Calculations on Hg2ZnTe3 [C2] (-1% biaxial strain in the (001) plane) with LDA yield an average electron effective mass of 0.22 m_0.

Calculations on RbAuC2N2 [R-3] (+1.6% biaxial strain in the (0001) plane, other dimensions held) with HSE06@PBE yield a computed VBM–CBM gap of 4.36 eV.

With PBE, we obtain for hexagonal Tm8CoIn3 [P63mc] (remark: 4f levels left out) a computed band gap on the k-point mesh, which may exceed the true gap (0 if below 0.1 eV) of 0.00 eV.

Calculations on monoclinic CoPdSi2 [P21] (uniaxial strain ∥ [010]: +1.5%) with PBEsol yield a volume per atom of 12.2 Å^3/atom.

Calculations on cristobalite silicon dioxide [P41212] with AM05 yield a second-order elastic constant C44 of 74.09 GPa. Measurements on SiO2 (P41212) find a C44 of 67.2 GPa (Brillouin scattering).

Calculations on tetragonal Cd2Zn [I4/mmm] with PBE yield a D_calc of 7.959 g/cm3, an average distance from each atom to its closest neighbor of 2.969 Å, an a of 3.067 Å, a c of 12.87 Å and an average distance from the Cd site to its 12 nearest neighbors of 3.086 Å.

Calculations on tetragonal Ba2ZrSnO6 [P4/mmm] with PBE (remark: doubtful: it includes the strain energy of another functional's geometry) yield a formation enthalpy of -2.67 eV/atom.

With LDA, we obtain for orthorhombic AgGaSeS [I212121] ((001) plane strained biaxially by -1%) a hole eff. mass (directional harmonic avg.) of 0.202 m_0, an E(ε) − E(0) of 0.952 meV atom⁻¹ and a mean in-plane stress (negative in compression) of -0.698 GPa.

Calculations on cubic NaMo2O4 [Fd-3m] with SCAN (remark: not the ground state; doubtful: it includes the strain energy of another functional's geometry) yield a formation enthalpy of -1.83 eV/atom.

With PBEsol, we obtain for orthorhombic VCoSi [Pnma] ((001) plane strained biaxially by -3%) an E(ε) − E(0) of 27.90 meV atom⁻¹ and a mean in-plane stress (negative in compression) of -13.24 GPa.

Calculations on TaMnB2 [Amm2] (+1.5% biaxial strain in the (010) plane) with PBEsol yield an a of 3.071 Å, a cell length b of 3.122 Å, a c of 8.264 Å, a D_calc of 10.79 g/cm3, an average distance from each atom to its closest neighbor of 2.046 Å and a shortest B–X distance (X in the first shell) of 1.816 Å.

With SevenNet-0 (machine-learned potential), we obtain for tetragonal Ca2MoFeSi2 [P-4m2] a volume per atom of 20.6 Å^3/atom.

With r2SCAN, we obtain for monoclinic Sc3AlO6 [Cm] (remark: doubtful: it includes the strain energy of another functional's geometry) a formation enthalpy of -3.58 eV/atom.

With PET-MAD-S 1.6 (machine-learned potential), we obtain for alpha-Zr [P63/mmc] (-3.6% biaxial strain in the (0001) plane) (remark: without LO-TO splitting) a highest optical phonon frequency at Γ of 152 1/cm.

Calculations on a sheet of MnBiSbTe4 (+3.6% biaxial strain in its plane) with PBE yield a net magnetization of 0.71 μB per atom.

With PET-OMat-S (machine-learned potential), we obtain for Sc5C3N [P63mc] a formation enthalpy of -0.68 eV/atom.